With LDA, we obtain for a two-dimensional structure of orthorhombic MoSeTe (space group Pnma, No. 62) (2 layers thick) a conduction band minimum below the vacuum level of 4.2 eV. With LDA, we obtain for rock-salt lutetium monobismuthide(001) surface (15.3 Å thick film) a DOS within ~0.2 eV of E_F of 0.154 states/eV per atom. Calculations on the (11-20) surface of rhombohedral Bi (space group R-3m) (11.5 Å film) with PBE yield an average nearest-neighbor distance of 3.005 Å, a slab thickness between the outermost nuclei of 8.794 Å and a minimum distance between any two atoms of 2.915 Å. With PBEsol, we obtain for a neutral O interstitial in SnSi5Ge6 (space group P3m1) (36-atom cell) a maximum host-atom displacement of 0.627 Å. With mBJ, we obtain for a Hf-for-Sc substitution (6-fold site) in rhombohedral Sc₂ZnO₄ (space group R3m, No. 160) (site fraction 1/8) a computed maximum gap around the Fermi energy of 4.458 eV and a computed ε(lowest unoccupied) − ε(highest occupied) of 0.000 eV. Calculations on monoclinic TaW₂Si₆(100) surface (space group C2/m, No. 12) (15.8 Å thick film) with PBEsol yield a surface energy per unit area of 2.6 J m⁻². With r²SCAN, we obtain for tetragonal In₃SbP₂ (space group I4̄m2, No. 119) a θ_D from elastic constants of 257.9 K. Calculations on rhombohedral In₃Ga₂P₂As₃ (space group R3m, No. 160) with MACE-MPA-0+D3(BJ) (machine-learned potential) yield a lowest Γ-point phonon frequency excluding acoustic modes (imaginary reported as negative) of 32.66 cm^-1. With r²SCAN, we obtain for Mo4SOSe3Te3 (space group Pm) (remark: doubtful: it includes the strain energy of another functional's geometry) a Mo₄S₂Se₃Te₃–Mo₄O₂Se₃Te₃ mixing energy (Pm endmembers as reference) of 1.510 meV atom⁻¹. With PBEsol, we obtain for lithium niobate-type magnesium titanium trioxide a volume of 10 Å³/atom. In experiments on MgTiO3 (R-3), the volume is 10.25 Å³/atom (diffraction). With HSE06, we obtain for an Au-for-Ni substitution in rhombohedral nickelous oxide (space group R3̄m, No. 166) (site fraction 1/14) a computed maximum gap around the Fermi energy of 1.746 eV, a computed ε(lowest unoccupied) − ε(highest occupied) of 0.000 eV, a M_tot per cell of 1 μ_B and a maximum local spin moment of 1.651 μ_B. In experiments on undoped NiO (R-3m), the band gap is 4.0 eV (powder, O K-edge x-ray emission and absorption). With r²SCAN, we obtain for tetragonal magnesium dicarbide(001) surface (space group I4/mmm, No. 139) (16.9 Å thick film) a conduction band minimum below the vacuum level of 4.6 eV.